DFT results

* orthorhombic LaFeO3 [Pnma]: r2SCAN+U largest atomic moment 3.93 μB, magnetisation 0.00 T, lead of parallel spins over the best other order -239 meV per magnetic atom [experiment: ordered moment 4.6 μB (orthorhombic perovskite, for Fe), saturation magnetisation 0.00829 T (orthoferrite (perovskite), 298 K, weak net moment of canted antiferromagnet)]
* UGeN [Cmcm]: DFT-PBE density 10.77 g/cm³, energy above competing phases -30 meV/atom, cohesive energy 6.02 eV/atom, states at Fermi level 1.24 per eV per atom
* Zr₃P [I4̄]: DFT-r2SCAN formation energy -0.9 eV per atom
* RbTiCl₄ [Cmcm]: r2SCAN+U largest atomic moment 0.83 μB, magnetisation 0.00 T, lead of parallel spins over the best other order -15 meV per magnetic atom
* Ni₄O₅ [P3̄m1]: DFT-r2SCAN net magnetic moment 0.0 μB per atom
* CsBaTa₂S₆ [Cm]: DFT-r2SCAN formation energy -1.6 eV per atom
* Mn₇Rh₃ [Cmmm]: DFT-r2SCAN volume 14 Å³ per atom
* Mg₂SiS₄ [I4̄]: DFT-r2SCAN formation energy -1.2 eV per atom
* MnVO3F3 [R3]: DFT-PBEsol formation energy -2.3 eV per atom
* SrCa2Br6 [P321]: DFT-HSE06 calculated least direct gap 5.76 eV
* Fe3Cl8 [C2]: DFT-r2SCAN volume 24 Å³ per atom
* CsLiPt [P4/nmm]: DFT-PBE volume 28 Å³ per atom
* Pd2Au7In3 [P4/mmm]: DFT-r2SCAN shear modulus 25 GPa, Young's modulus 72 GPa
* CsVCl₃ [P6₃/mmc], double counting: following, kelvin: 600: PBEsol+DMFT at 600 K, paramagnetic gap of the paramagnet by DMFT 2.6 eV, paramagnet's largest lasting local moment along one axis by DMFT 2.9 μB, largest instantaneous local moment along one axis by DMFT 3.01 μB
* BaSrFeNbO₆ [F4̄3m]: DFT-r2SCAN largest atomic moment 3.93 μB, magnetisation 0.00 T, lead of parallel spins over the best other order -34 meV per magnetic atom
* LiTaPt2 [Cm]: DFT-r2SCAN bulk modulus 96 GPa